{"compound": "Ca2Au3Ge", "space_group": "Pmm2", "method": "r2SCAN", "shear modulus [GPa]": 26.9, "Young's modulus [GPa]": 71.2, "Poisson ratio": 0.32, "density [g/cm³]": 9.33, "hydrostatic bulk modulus [GPa]": 57.8, "universal anisotropy index": 0.77}
{"compound": "tetragonal TlS", "space_group": "I4/mcm", "method": "r2SCAN+rVV10", "shear modulus [GPa]": 15.2, "Young's modulus [GPa]": 39.7, "Poisson ratio": 0.30, "density [g/cm³]": 7.61, "hydrostatic bulk modulus [GPa]": 32.8, "universal anisotropy index": 0.89, "experiment": "density 7.62 g/cm³ (tetragonal), bulk modulus 29 GPa (TlSe type (TlS I), polycrystal, 298 K, high-pressure X-ray diffraction)"}
{"compound": "KSrPO₄", "space_group": "Pnma", "method": "r2SCAN", "shear modulus [GPa]": 33.4, "Young's modulus [GPa]": 86.3, "Poisson ratio": 0.29, "density [g/cm³]": 3.75, "hydrostatic bulk modulus [GPa]": 69.6, "universal anisotropy index": 0.80, "experiment": "bulk modulus 60 GPa (orthorhombic, high-pressure powder XRD)"}
{"compound": "Sr₂LaMn₃O₉", "space_group": "C2/c", "method": "r2SCAN+U", "shear modulus [GPa]": 92.4, "Young's modulus [GPa]": 236, "Poisson ratio": 0.28, "density [g/cm³]": 6.07, "hydrostatic bulk modulus [GPa]": 175, "universal anisotropy index": 0.51}
{"compound": "MnInAlS4", "space_group": "I-4", "method": "r2SCAN", "shear modulus [GPa]": 20.5, "Young's modulus [GPa]": 52.3, "Poisson ratio": 0.28, "density [g/cm³]": 3.32, "hydrostatic bulk modulus [GPa]": 39.1, "universal anisotropy index": 1.1}
{"compound": "K₂ZnCr₄O₁₄·2H₂O", "space_group": "P1̄", "method": "r2SCAN", "shear modulus [GPa]": 10.9, "Young's modulus [GPa]": 28.8, "Poisson ratio": 0.32, "density [g/cm³]": 2.80, "hydrostatic bulk modulus [GPa]": 25.9, "universal anisotropy index": 2.7}
{"compound": "Mg₂CrIr₅B₂", "space_group": "P4/mbm", "method": "r2SCAN", "shear modulus [GPa]": 118, "Young's modulus [GPa]": 302, "Poisson ratio": 0.28, "density [g/cm³]": 13.9, "hydrostatic bulk modulus [GPa]": 232, "universal anisotropy index": 0.15}
{"compound": "TiVC₂", "space_group": "P6₃/mmc", "method": "r2SCAN", "shear modulus [GPa]": 155, "Young's modulus [GPa]": 392, "Poisson ratio": 0.27, "density [g/cm³]": 5.37, "hydrostatic bulk modulus [GPa]": 281, "universal anisotropy index": 0.19}